Calculated properties

β-tin Si (I41/amd) by CHGNet 0.3.0 (machine-learned potential) -> mean atomic volume 15 A^3/atom [observed: Si (Fd-3m): volume = 20.02 Å³/atom (300 K, diffraction)]